Calculations on PdPtAuCu2 (Cm) with PBEsol yield a longitudinal sound velocity vl (polycrystalline) of 4.203 km/s, a transverse elastic wave velocity in the polycrystal of 1.815 km/s and a ΘD (elastic) of 253.5 K.
Measurements on N3NbTaTi (alloy, Fm-3m) find a Debye temperature of 673 K (calorimetric, T^3 term of low-temperature heat capacity). Calculations on N3NbTaTi (Cm, No. 8) with PBEsol yield a longitudinal sound velocity vl (polycrystalline) of 7.861 km/s, a transverse elastic wave velocity in the polycrystal of 4.659 km/s and a ΘD (elastic) of 706.7 K.